A15 V3Ge in Pm-3n by SCAN+rVV10 → atomic volume 13.1 A^3/atom [observed: volume 13.55 Å³/atom (diffraction)]
LuGaO3 in Imma, no. 74, cell parameters taken from LuAlO3 by HSE06+BSE → 589 nm refractive index with excitonic contributions included 2.048
B4CO4 in I-4, no. 82 by PBEsol → softest optical mode frequency at q = 0 (negative if unstable) 475.1 cm^-1, mean high-frequency relative permittivity 3.822, n_avg (long-wavelength limit, mean over directions) 1.955, extraordinary minus ordinary refractive index 0.011
MgYSiGe2 in P3m1 by r2SCAN → formation energy -0.32 eV per atom
CsKCd2P2 in P-3m1, no. 164 by HSE06 → calculated band gap Eg 0.93 eV
Sn2Ge3S2Te3 in Cm, no. 8, +0.5% [100] uniaxial strain by PET-MAD-S 1.6 (machine-learned potential) → atomic volume 27.4 A^3/atom
Pd3Zn in Pm-3m, no. 221 by LDA → calculated band gap Eg 0.00 eV
Mg5ZnO6 in P31m by PBEsol → orientation-averaged phonon thermal conductivity at room temperature 32.34 W m-1 K-1, κL (⊥ c, 300 K) 28.59 W m-1 K-1, c-axis lattice thermal conductivity at room temperature 39.84 W m-1 K-1, Tr(κL)/3 at room temperature with zero isotopic mass variance 34.47 W m-1 K-1